Calculations on wurtzite AlSb [P63mc] (-1.5% biaxial strain in the (10-10) plane) with HSE06@PBE yield a calculated direct gap Eg,dir of 1.427 eV. When unstrained AlSb (zincblende, F-43m) is measured, the smallest direct gap is 2.22 eV (298 K, electroreflectance).
With r²SCAN+rVV10, we obtain for SnZnO₂ [Pmma] (remark: doubtful: it includes the strain energy of another functional's geometry) an E_f of -1.25 eV per atom.
With MACE-MPA-0+D3(BJ) (machine-learned potential), we obtain for B₂NAs [P4̄m2] (-1% isotropic strain within the (110) plane) (remark: doubtful: it relaxed to a cell whose proportions differ from the given one's by over 8%) a volume of 9.4 Å³/atom.
Calculations on L12-ordered Pt₃Ni with GGA-PBE (remark: doubtful) yield an electron spin polarization in an energy window around EF of -39.24 %.
Calculations on fluorite-type CoSi₂ with GGA-PBE yield a unit cell dimension a of 5.357 Å, a volumetric mass density of 4.972 g/cm³ and an average nearest-neighbor distance ⟨dNN⟩ of 2.320 Å. When it is measured, a = 5.365 Å (300 K) and the density is 4.9 g/cm³ (300 K).
Calculations on ordered Mg₀.₅Zn₀.₅O [Pmc2₁] with HSE06@PBE yield a calculated band gap Eg of 3.87 eV. When Mg0.5Zn0.5O (alloy) is measured, the band gap is 4.5 eV (film).
Calculations on cubic SrTiO3 [Pm-3m] (+2% biaxial strain in the (111) plane) with GLLB-SC yield a calculated direct gap Eg,dir of 3.874 eV. As measured, unstrained SrTiO3 (cubic perovskite, Pm-3m) has a smallest direct gap of 3.77 eV (single crystal, 300 K, spectroscopic ellipsometry).
Calculations on GaAl₂B₃N₆ [P6̄m2] with LDA yield an electron effective mass of 0.78 m0.
Calculations on a sheet of AlCl3 with GGA-PBE (remark: without LO-TO splitting) yield a highest-frequency Γ mode without LO–TO splitting of 474 cm-1.
Calculations on a nanosheet of ZrS₂ with GGA-PBEsol yield a unit cell dimension a of 3.524 Å, an average nearest-neighbor distance ⟨dNN⟩ of 2.569 Å, a distance between the outermost atomic planes of 3.137 Å, a shortest center-to-vertex distance in the Zr coordination polyhedron of 2.569 Å and a distance from Zr to its farthest first-shell neighbor of 2.569 Å.
Calculations on Ce2TiAlO6 [P4/mmm] with GGA-PBEsol (remark: doubtful) yield a density of electronic states g(E) within roughly 0.2 eV on either side of the Fermi level of 1.754 states/eV per atom.
Calculations on CuF₂ [Pbca] (-1% strain applied along the [100] axis) with LDA+U yield a volume of 10.0 Å³/atom. In experiments on unstrained CuF2 (P21/c), the volume is 11.45 Å³/atom (diffraction).
Calculations on ilmenite-type MgTiO₃ (-2% strain applied along the [112̄0] axis) with GGA-PBEsol (remark: doubtful) yield a hole effective mass mh* harmonically averaged over directions of 1.721 m0.
With GGA-PBE, we obtain for MnFePtCo₉ [P3m1] a net magnetization of 1.73 μB per atom.
With PET-OMat-S (machine-learned potential), we obtain for ordered Na₀.₅Li₀.₅Se [P6̄m2] a volume of 23.0 Å³/atom.
Calculations on Al₂InN₃ [P3̄m1] with GGA-PBEsol yield a volume of 9.7 Å³/atom.
Calculations on Co2Ni3Si10 [R-3m] (+0.5% uniaxial strain along [0001]) with GGA-PBEsol yield a volume of 12.7 Å³/atom.
Calculations on BaSrHfZrO6 [Pmmm] with BLYP yield a calculated direct gap Eg,dir of 3.503 eV.
Calculations on PdCo [P-3m1] (-1% biaxial strain in the (0001) plane) with GGA-PBE (remark: not the ground state) yield a net magnetization of 0.00 μB per atom. When unstrained PdCo (phase not stated) is measured, the saturation moment per atom is 1.16 μB.
Calculations on wurtzite SiC (-1.5% isotropic strain within the (0001) plane) with rSCAN yield a calculated band gap Eg of 2.49 eV. When unstrained SiC (2H, P63mc) is measured, the band gap is 3.2 eV.
Calculations on Hf3Si3N8 [C2] with GLLB-SC (remark: doubtful) yield a hole effective mass mh* harmonically averaged over directions of 3.293 m0.
Calculations on DyHf₂Zr [Pmm2] with GGA-PBEsol yield an E_f of 0.07 eV per atom.
With GGA-PBE, we obtain for Na₂PtO₃ [Fddd] (-2% isotropic strain within the (001) plane) a distance from O to its farthest first-shell neighbor of 2.397 Å and a lattice strain Δd/d0 of the (001) planes of 1.271 %.
With r²SCAN+rVV10, we obtain for Sc₂MnS₄Cl₂ [I4/mmm] (+1.5% shear, axes [110] and [001]) a net magnetization of 0.33 μB per atom.
With GW (G0W0@PBE), we obtain for wurtzite BN (-1.5% isotropic strain within the (0001) plane) a calculated direct gap Eg,dir of 10.33 eV. Measurements on BN (hexagonal layered, P63/mmc) find a smallest direct gap of 6.36 eV (film, 300 K, photocurrent excitation spectroscopy).
Calculations on SnSSe [P2/m] with PBE0@PBE yield a calculated direct gap Eg,dir of 2.234 eV.
With GW (G0W0@PBEsol), we obtain for TiGeO₄ [Cmmm] (lattice parameters set to HfGeO₄ values) a calculated band gap Eg of 2.30 eV.
Calculations on ordered In₀.₇₅Ga₀.₂₅As₀.₂₅P₀.₇₅ [Pmm2] with LDA (remark: doubtful: it includes the strain energy of another functional's geometry) yield an E_f of -0.24 eV per atom.
Calculations on WMo₂C₃ [P6̄m2] (pressurized to 9 GPa) with GGA-PBEsol yield a density of electronic states g(E) within roughly 0.2 eV on either side of the Fermi level of 0.186 states/eV per atom.
Calculations on ordered Zr₀.₂₅Ti₀.₇₅S₂ [Cmmm] with GFN1-xTB (tight binding) (remark: doubtful: it relaxed to a cell whose proportions differ from the given one's by over 8%) yield a hole effective mass mh* harmonically averaged over directions of 0.257 m0.
With LAK, we obtain for 2H-WS2 [P63/mmc] (-1.5% uniaxial strain along [11-20]) a hole effective mass mh* harmonically averaged over directions of 0.660 m0. In experiments on WS2 (single layer, P63/mmc), the hole mass is 0.4 m_e (monolayer, film, 110 K, ARPES).
With PBE+D3(BJ), we obtain for Be₃MgO₄ [I4̄2m] (-1.5% biaxial (100) strain at constant perpendicular cell length) an E_strain of 4.759 meV/atom and a mean in-plane stress (negative in compression) of -6.583 GPa.